When SnLa2MgO6 (space group R-3, #148) (+1.6% uniaxial strain along [0001]) is calculated with HISS, the calculated band gap is 7.20 eV.
When Cd2MgSeTe2 (space group Imm2, #44) is calculated with r²SCAN, the calculated band gap is 1.48 eV.
We ran GGA-PBEsol on GaBiSbInO6 (space group R3, #146) (at 2 GPa) and found that its calculated band gap is 2.75 eV.
We ran DD-RSH-CAM on barium aluminate (space group Ama2, #40) and found that its calculated band gap is 7.76 eV. As measured, BaAl2O4 (P63) has an optical gap of 6.5 eV (roughly, at 10 K, by ultraviolet excitation spectroscopy, on a powder).
When ZnPt2ScLa (space group I-4m2, #119) (-3% biaxial strain in the (001) plane) is calculated with HSEsol, the calculated band gap is 0.00 eV.
We ran HSE on Ruddlesden-Popper barium orthostannate (space group I4/mmm, #139) (+4.5% shear strain between [001] and [100]) and found that its calculated band gap is 4.45 eV.
When In2BP3 (space group Imm2, #44) is calculated with rMS-RPBEl, the calculated band gap is 0.58 eV.
We ran DD-r2SCANH on Mg2CdZn2Se5 (space group R3m) and found that its calculated band gap is 2.76 eV.
When indium vanadate (space group I4_1/amd, #141) is calculated with r2SCAN+D3(BJ)-ATM, the calculated band gap is 3.03 eV.
When Ti4HfS4Se6 (space group P3m1, #156) (-3.6% uniaxial strain along [1-100], other dimensions held) is calculated with DFT-LDA, the calculated band gap is 0.00 eV.
We ran GGA-PBEsol on Ba2GeTe4 (space group P2_1/m, #11) and found that its calculated band gap is 0.34 eV.
We ran HSE on aluminum phosphide (space group Cmc2_1, #36) and found that its calculated band gap is 2.66 eV. When AlP (sphalerite, F-43m) is measured, the band gap is 2.5 eV (298 K).
When Rb2GeF4Br2 (space group I4/mmm, #139) (+0.75% biaxial strain in the (100) plane) is calculated with B3PW91, the calculated band gap is 5.64 eV.
When Al2GaAs3 (space group I-4m2, #119) (+1.2% biaxial strain in the (110) plane) is calculated with HSE12, the calculated band gap is 2.21 eV.
When ZrTiO2 (space group P321) is calculated with HSE, the calculated band gap is 0.00 eV.
When SnCdBa (space group P6_3mc, #186) is calculated with WC, the calculated band gap is 0.00 eV.
When TiBr2 (space group R3m) is calculated with rVV10, the calculated band gap is 0.60 eV.
We ran GGA-PBEsol on Pb4PBiO (space group I4mm, #107) and found that its calculated band gap is 0.00 eV.
When Na8SF6 (space group R-3, #148) is calculated with HSE, the calculated band gap is 4.17 eV.
When AlInAg2Zn2Zr2 (space group P-4m2, #115) is calculated with HSE, the calculated band gap is 0.00 eV.
We ran MVS on AlInMgSe4 (space group I-4, #82) (+1% biaxial strain in the (110) plane) and found that its calculated band gap is 3.04 eV.
When Pt3CoFe2 (space group P2/m, #10) is calculated with HSE12s, the calculated band gap is 0.00 eV.
We ran HSE on NbCsNa2O4 (space group I-42m, #121) (on the lattice of Na2TlNbO4) and found that its calculated band gap is 5.64 eV.
We ran PBE0+SOC on MgBaS2O8 (space group R-3, #148) and found that its calculated band gap is 8.90 eV.